First-principles data

The (001) face of monoclinic MgGeO₃ (space group C2/m) (film thickness 11.8 Å) was studied in LDA (remark: doubtful: it includes the strain energy of another functional's geometry), where its specific surface energy equals 1.11 J/m2.
The (001) face of cassiterite (SnO₂) (film thickness 4.9 Å) was studied in GGA-PBE, where its calculated direct band gap equals 0.682 eV. Measurements on SnO2 (P42/mnm) find a band gap of 3.5 eV (n-type electrode).
tetragonal EuLu₃Hg₂Cd₂ (space group P4̄m2) was studied in GGA-PBE, where its magnetic moment equals 0.88 μ_B/atom.
Within GGA-PBE, the (0001) surface of AgMg3 (space group P63/mmc) (12.2 Å film) (remark: doubtful) is found to have an electronic DOS in a window of about ±0.2 eV centered on the Fermi energy of 0.407 states/eV per atom.
Within MS2, a nanosheet of Ge₂CrMoTe₆ is found to have an ionization potential of 5.24 eV.
Within GGA-PBEsol, the (100) face of monoclinic SiO₂ (space group P2₁) (film thickness 8.7 Å) is found to have a calculated direct band gap of 5.304 eV. When bulk SiO2 (P42/mnm) is measured, the optical gap is 8.75 eV (single crystal, 290 K, optical absorption threshold).
The (010) face of orthorhombic CoNiGeSi (space group Pmc2₁) (film thickness 11.6 Å) was studied in GGA-PBEsol, where its electronic DOS in a window of about ±0.2 eV centered on the Fermi energy equals 0.359 states/eV per atom.
Within GGA-PBEsol, the (101̄0) face of wurtzite ZnS (film thickness 6.7 Å) is found to have a calculated E_gap of 2.27 eV. Measurements on bulk ZnS (P63mc) find a band gap of 3.87 eV.
Within PET-MAD-S 1.6 (machine-learned potential), the (010) face of orthorhombic In₂AlAs₃ (space group Imm2) (film thickness 18.9 Å) is found to have a specific surface energy of 0.60 J/m2.
Within GGA-PBEsol, monoclinic In₅GaAl₂As₈ (space group Pm) is found to have a ρ of 5.167 g cm⁻³, a ⟨dNN⟩ of 2.524 Å, an a-axis lattice constant of 7.243 Å, a lattice parameter b of 4.183 Å, a lattice parameter c of 13.76 Å and a cell angle beta (conventional cell) of 90.09 °.
Within GGA-PBEsol, a neutral O vacancy (next to 2 Ir and 1 Nb) in NbWIr2O8 (space group Cmmm) (24-atom cell, from the pure elements) is found to have a defect formation enthalpy ΔHf of 3.74 eV.
Within GGA-PBE, a nanosheet of HfSeTe (+2% in-plane biaxial strain) (remark: doubtful) is found to have a CBM depth below vacuum of 4.66 eV.
monoclinic K₂MgMnF₆ (space group C2/m) was studied in LDA, where its magnetic moment equals 0.50 μ_B/atom.
IrO2 (space group P42/mnm) was studied in GGA-PBE, where its electronic DOS in a window of about ±0.2 eV centered on the Fermi energy equals 0.481 states/eV per atom.
Within HSE06@PBE, WMoSe4 (space group P-6m2) (under +3% of biaxial strain in the (0001) plane) is found to have a calculated largest spacing between adjacent energy levels near the Fermi level of 1.069 eV and a calculated gap between the highest occupied and lowest unoccupied levels of 1.069 eV. In the lab, Mo0.5W0.5Se2 (monolayer, P63/mmc) shows an optical gap of 1.57 eV (monolayer, 300 K, photoluminescence).
The (112̄0) face of trigonal TaWMo (space group P3m1) (film thickness 6.8 Å) was studied in EAM (force field), where its specific surface energy equals 2.29 J/m2.
Within r²SCAN+rVV10, HfTiN2 (space group P4/mmm) is found to have an electronic DOS in a window of about ±0.2 eV centered on the Fermi energy of 0.396 states/eV per atom and a Fermi velocity averaged over the Fermi surface of 7.636 10⁵ m/s.
monoclinic GeSi₂O₆ (space group C2) was studied in GGA-PBEsol, where its calculated largest spacing between adjacent energy levels near the Fermi level equals 4.702 eV and its calculated gap between the highest occupied and lowest unoccupied levels equals 4.702 eV.
Within GGA-PBEsol, orthorhombic YAl₂N₃ (space group Cmc2₁) is found to have a calculated E_gap of 2.21 eV.
Within GGA-PBE, the (0001) face of hexagonal Li₂MgPb (space group P6₃/mmc) (film thickness 17.3 Å) (remark: doubtful: it includes the strain energy of another functional's geometry) is found to have a specific surface energy of 0.27 J/m2.
Within GGA-PBEsol, the (010) face of orthorhombic WMo₃ (space group Immm) (film thickness 6.7 Å) is found to have a specific surface energy of 3.33 J/m2.
rhombohedral In₂AlGaO₆ (space group R3) was studied in GGA-PBEsol, where its a-axis lattice constant equals 5.209 Å and its lattice parameter c equals 13.59 Å.
Within WC, a (110)-oriented slab of Cs₂PtBr₆ (≈8 Å thick, Br → I substitution at the outermost Br sites) is found to have an ionization potential of 5.63 eV.
Within PBE+D4, a sheet of BiSbSeTe2 (space group C2/m) (2 layers) is found to have an ionization potential of 4.97 eV.